{"formula": "NbTiN2", "sg": "P4/mmm, No. 123", "xc": "PBEsol", "density of states within about 0.2 eV of the Fermi level [states/eV per atom]": 0.441, "mean Fermi velocity [10⁵ m/s]": 8.044, "energy relative to the C2/m structure [meV/atom]": 13.61}
{"formula": "PbNbBa2O6", "sg": "P4/mmm, No. 123", "xc": "vdW-DF-C09", "density of states within about 0.2 eV of the Fermi level [states/eV per atom]": 0.084}
{"formula": "Rh2LaB2C", "sg": "I4/mmm, No. 139", "xc": "WC", "density of states within about 0.2 eV of the Fermi level [states/eV per atom]": 0.379}
{"formula": "SnNb3", "sg": "P6_3/mmc, No. 194", "xc": "PBEsol", "density of states within about 0.2 eV of the Fermi level [states/eV per atom]": 1.214}
{"formula": "WNbS4", "sg": "Cm, No. 8", "case": "+2.4% uniaxial strain along [001], other dimensions held", "xc": "PBE+D3(BJ)", "density of states within about 0.2 eV of the Fermi level [states/eV per atom]": 0.441, "energy relative to the unstrained cell [meV/atom]": 6.145, "uniaxial stress, positive in tension [GPa]": 4.937}
{"formula": "Zr3HfC4", "sg": "C2/m, No. 12", "case": "+3% biaxial strain in the (010) plane, other dimensions held", "xc": "PBEsol", "density of states within about 0.2 eV of the Fermi level [states/eV per atom]": 0.155}
{"formula": "Sn2Au2CuAg", "sg": "Immm, No. 71", "case": "+1.5% uniaxial strain along [001]", "xc": "PBE+D3(BJ)", "density of states within about 0.2 eV of the Fermi level [states/eV per atom]": 0.340}
{"formula": "FeNi", "sg": "C2/m, No. 12", "xc": "PBEsol", "density of states within about 0.2 eV of the Fermi level [states/eV per atom]": 0.954, "mean Fermi velocity [10⁵ m/s]": 2.687, "spin polarisation near the Fermi level [%]": -65.03, "largest spin moment on one atom [μB]": 2.599, "lab value": "Fe0.5Ni0.5 (alloy, Fm-3m): ordered moment = 2.54 μB (single crystal, for Fe, 300 K, disordered, neutron scattering)"}
{"formula": "TiZrGe2", "sg": "Pmn2_1, No. 31", "xc": "PW91", "density of states within about 0.2 eV of the Fermi level [states/eV per atom]": 0.301}
{"formula": "Heusler FeCo2Ge", "xc": "WC", "remark": "doubtful", "density of states within about 0.2 eV of the Fermi level [states/eV per atom]": 0.834, "spin polarisation near the Fermi level [%]": -52.05}
{"formula": "Mo3HfN4", "sg": "C2/m, No. 12", "case": "+3.6% uniaxial strain along [100]", "xc": "PBE", "density of states within about 0.2 eV of the Fermi level [states/eV per atom]": 0.424, "energy relative to the unstrained cell [meV/atom]": 23.13, "uniaxial stress, positive in tension [GPa]": 19.04}
{"formula": "NbHfO4", "sg": "P-4m2, No. 115", "case": "at 3 GPa", "xc": "PBE", "density of states within about 0.2 eV of the Fermi level [states/eV per atom]": 0.663}
{"formula": "Au2Sr2SiGe", "sg": "Pmm2, No. 25", "xc": "r²SCAN", "density of states within about 0.2 eV of the Fermi level [states/eV per atom]": 0.484}
{"formula": "AgGaSSe", "sg": "Pm", "xc": "PBE+D3(BJ)", "density of states within about 0.2 eV of the Fermi level [states/eV per atom]": 0.361}
{"formula": "InTi2C MAX phase", "case": "at 3 GPa", "xc": "LDA (VWN)", "density of states within about 0.2 eV of the Fermi level [states/eV per atom]": 0.307}
{"formula": "Hf5Sc", "sg": "P-62m, No. 189", "xc": "rSCAN", "density of states within about 0.2 eV of the Fermi level [states/eV per atom]": 0.627}
{"formula": "tetragonal perovskite RuSrO3", "sg": "I4/mcm, No. 140", "xc": "LDA", "density of states within about 0.2 eV of the Fermi level [states/eV per atom]": 0.754, "spin polarisation near the Fermi level [%]": -10.93, "largest spin moment on one atom [μB]": 0.778, "lab value": "RuSrO3 (Pnma): ordered moment = 1.4 μB (for Ru, neutron powder diffraction)"}
{"formula": "Ga2ZnAs2", "sg": "Cmmm, No. 65", "case": "on the lattice of MgGa2As2", "xc": "PBE+D3", "remark": "doubtful: the k-mesh, or the interpolation on it, may be too coarse", "density of states within about 0.2 eV of the Fermi level [states/eV per atom]": 0.426}
{"formula": "Li2PdAl", "sg": "F-43m", "case": "on the lattice of Li2AgAl", "xc": "PBEsol", "density of states within about 0.2 eV of the Fermi level [states/eV per atom]": 0.392, "mean Fermi velocity [10⁵ m/s]": 8.196, "shear modulus (Hill average) [GPa]": 26.10, "Young's modulus (Hill average) [GPa]": 66.47, "elastic constant C11 [GPa]": 67.22, "elastic constant C12 [GPa]": 39.69}
{"formula": "ZnMn2Te3", "sg": "P-3m1, No. 164", "case": "-1.5% uniaxial strain along [0001]", "xc": "PBEsol", "density of states within about 0.2 eV of the Fermi level [states/eV per atom]": 0.510, "spin polarisation near the Fermi level [%]": -2.80, "largest spin moment on one atom [μB]": 3.651}
{"formula": "TiNbSr2O6", "sg": "P4/mmm, No. 123", "case": "+1% uniaxial strain along [001]", "xc": "r2SCAN+SOC", "density of states within about 0.2 eV of the Fermi level [states/eV per atom]": 0.207}
{"formula": "Ag5Ge2", "sg": "R-3m, No. 166", "case": "+0.5% biaxial strain in the (10-10) plane", "xc": "RPBE", "density of states within about 0.2 eV of the Fermi level [states/eV per atom]": 0.314}
{"formula": "Zn3Hf", "sg": "Pm-3m, No. 221", "xc": "WC", "density of states within about 0.2 eV of the Fermi level [states/eV per atom]": 0.603, "mean Fermi velocity [10⁵ m/s]": 4.751}
{"formula": "Ta3Se4S2", "case": "isolated sheet", "xc": "PBE", "density of states within about 0.2 eV of the Fermi level [states/eV per atom]": 0.495}
{"formula": "RuMo", "sg": "R-3m, No. 166", "xc": "PBE", "density of states within about 0.2 eV of the Fermi level [states/eV per atom]": 1.009, "mean Fermi velocity [10⁵ m/s]": 5.732}
{"formula": "ZrCr3N4", "sg": "Cmmm", "case": "at 9 GPa", "xc": "PBE", "remark": "doubtful", "density of states within about 0.2 eV of the Fermi level [states/eV per atom]": 0.484}
{"formula": "IrRu2", "sg": "P-3m1, No. 164", "xc": "PBE", "density of states within about 0.2 eV of the Fermi level [states/eV per atom]": 0.969, "mean Fermi velocity [10⁵ m/s]": 5.814, "Drude plasma energy (mean over directions) [eV]": 8.983, "Drude plasma energy (in the basal plane) [eV]": 9.634, "resistivity times mean free path, ρλ (mean over directions) [10⁻¹⁶ Ω m²]": 4.324, "resistivity times mean free path, ρλ (in the basal plane) [10⁻¹⁶ Ω m²]": 3.773}
{"formula": "GeSb2Se2Te2", "sg": "R-3m", "case": "-1.5% biaxial strain in the (0001) plane", "xc": "r²SCAN", "density of states within about 0.2 eV of the Fermi level [states/eV per atom]": 0.134, "energy relative to the unstrained cell [meV/atom]": 2.929, "mean in-plane stress, positive in tension [GPa]": -1.002}
{"formula": "Mo", "sg": "Im-3m", "xc": "PBE", "density of states within about 0.2 eV of the Fermi level [states/eV per atom]": 0.642, "mean Fermi velocity [10⁵ m/s]": 7.876, "shear modulus (Hill average) [GPa]": 120.0, "Young's modulus (Hill average) [GPa]": 311.9, "elastic constant C11 [GPa]": 462.8, "elastic constant C12 [GPa]": 156.6, "lab value": "shear modulus = 125 GPa (bcc, polycrystal), Young's modulus = 330 GPa (bcc, 293 K), C11 = 441 GPa (cubic, single crystal, 298 K, adiabatic), C12 = 176 GPa (single crystal, 293 K, ultrasonic)"}
{"formula": "Cu2AgCo", "sg": "P4/mmm, No. 123", "case": "at 7.5 GPa", "xc": "PBE", "density of states within about 0.2 eV of the Fermi level [states/eV per atom]": 0.795, "spin polarisation near the Fermi level [%]": -66.91, "largest spin moment on one atom [μB]": 1.578}
{"formula": "TiWS3Se", "case": "isolated sheet", "xc": "GFN1-xTB (tight binding)", "density of states within about 0.2 eV of the Fermi level [states/eV per atom]": 0.484}
{"formula": "TaP", "sg": "P-6m2, No. 187", "case": "on the lattice of MoP", "xc": "PBE", "density of states within about 0.2 eV of the Fermi level [states/eV per atom]": 0.157}